First-principles data

LiSnNO (space group Pca21)
functional: MACE-MPA-0 (machine-learned potential)
Voigt–Reuss–Hill shear modulus: 36.35 GPa
E_VRH: 91.56 GPa
ν (Hill average): 0.260
polycrystalline longitudinal sound velocity: 4.836 km/s
S-wave velocity of the polycrystalline material: 2.756 km/s
Debye temperature from elastic constants: 382.9 K

theta-Al2O3 (space group C2/m), +1.6% biaxial strain in the (001) plane
functional: PW91
calculated electronic band gap: 4.47 eV
lab value: unstrained Al2O3 (θ, C2/m): band gap = 7.4 eV

WMo2 (space group P-3m1, #164), on the lattice of NbMo2
functional: PBE
remark: doubtful
average electron speed at the Fermi level: 7.167 10⁵ m/s

Li2TaNbO6 (space group C2), -4.5% biaxial strain in the (001) plane
functional: PBE
volume: 11.3 Å³ per atom

CdZnO2 (space group P-4m2)
functional: PBEsol+SOC
remark: doubtful: the gap is so narrow that the bands may be crossed or inverted
calculated min. direct gap: 0.029 eV

ZrMoS4 (space group P-6m2, #187), -2.4% biaxial strain in the (0001) plane
functional: PBE+D3(BJ)
volume: 18.6 Å³ per atom

CsCl-type RuZr
functional: PET-OMat-S (machine-learned potential)
volume: 17.5 Å³ per atom
lab value: volume = 17.16 Å³/atom (diffraction)

ScGe2SbTe5 (space group P3m1, #156)
functional: rev-vdW-DF2
effective mass of electrons: 0.25 mₑ

rutile GeO2 (space group P42/mnm, #136)
functional: PBE
elastic modulus C33: 500.6 GPa
elastic modulus C44: 129.5 GPa
ν (Hill average): 0.248
polycrystalline longitudinal sound velocity: 7.840 km/s
S-wave velocity of the polycrystalline material: 4.537 km/s
Debye temperature from elastic constants: 701.6 K
lab value: C33 = 599.4 GPa (rutile structure, 298 K), C44 = 161.5 GPa (rutile structure, 298 K), Poisson's ratio = 0.26 (tetragonal, isotropic average), longitudinal speed of sound = 8.56 km/s (rutile, 293 K, Hill average of single-crystal elastic constants, ultrasonic pulse), transverse speed of sound = 4.9 km/s (rutile, 298 K), Debye temperature = 870 K (tetragonal)

hawleyite (CdS), at 1 GPa
functional: PBE
remark: doubtful
static dielectric constant ε_0: 10.0
lab value: CdS (wurtzite, P63mc) at ambient pressure: static permittivity = 8.7 (298 K, clamped)

BaSrCuO3 (space group Imm2, #44), +2% biaxial strain in the (001) plane
functional: SevenNet-0+D3(BJ) (machine-learned potential)
volume: 16.3 Å³ per atom

ordered In0.5Ga0.5N (space group Cm, #8), -2.25% biaxial strain in the (010) plane
functional: GFN1-xTB (tight binding)
strain energy: 7.752 meV atom⁻¹
direction-averaged in-plane stress σ_ip (positive for tension): -3.733 GPa

ScRuP (space group P-62m, #189)
functional: PBEsol
formation enthalpy: -1.25 eV atom⁻¹

tetragonal SnO, +1% biaxial strain in the (001) plane
functional: r2SCAN+rVV10
lowest optical-branch frequency at the BZ center (negative for an imaginary mode): 114.0 cm-1

zinc-blende Si0.5Ge0.5, +1.6% biaxial strain in the (110) plane
functional: PBEsol
D_calc: 3.841 g/cm³
mean nearest-neighbour distance: 2.409 Å
shortest bond length from Ge to its first coordination sphere: 2.409 Å
distance from germanium to the furthest atom in its first coordination sphere: 2.428 Å
lattice strain perpendicular to the (110) planes: -0.687 %

ordered Hg0.5Zn0.5Al3 (space group P4/mmm, #123)
functional: PBE+D3(BJ)
remark: doubtful: it includes the strain energy of another functional's geometry
formation enthalpy: 0.09 eV atom⁻¹

ordered W0.5Mo0.5Se2 (space group P-6m2, #187), -1.6% biaxial strain in the (0001) plane
functional: vdW-DF
effective mass of electrons: 0.49 mₑ

ordered Hf0.4Ti0.6N (space group Immm, #71)
functional: r2SCAN
electronic DOS in a window of about ±0.2 eV centered on the Fermi energy: 0.372 states/eV per atom

FeIr3 (space group Pm-3m, #221)
functional: r2SCAN+rVV10
remark: not the ground state
volume: 13.7 Å³ per atom

NiZnSn2 (space group P-3m1, #164), -3% biaxial strain in the (0001) plane
functional: PBE
remark: without LO-TO splitting
highest Γ-point phonon frequency: 209 cm-1

ordered Ta0.5Nb0.5VO5 (space group P4, #75), +2.4% uniaxial strain along [001]
functional: PBEsol
strain energy: 2.127 meV atom⁻¹
tension-positive uniaxial stress: 2.224 GPa

Ge2FeTaO6 (space group P4/mmm, #123)
functional: PBE
total magnetic moment per atom: 0.24 μB/atom

CuGaSSe (space group Cc, #9)
functional: B3LYP
calculated min. direct gap: 1.762 eV
lab value: CuGaSSe (I-42d): band gap = 2.08 eV (experimental value quoted from Samanta)

TaW2MoS8 (space group Pmm2), -2% uniaxial strain along [100]
functional: LDA
electronic DOS in a window of about ±0.4 eV centered on the Fermi energy: 0.274 states/eV per atom
strain energy: 5.171 meV atom⁻¹
tension-positive uniaxial stress: -5.067 GPa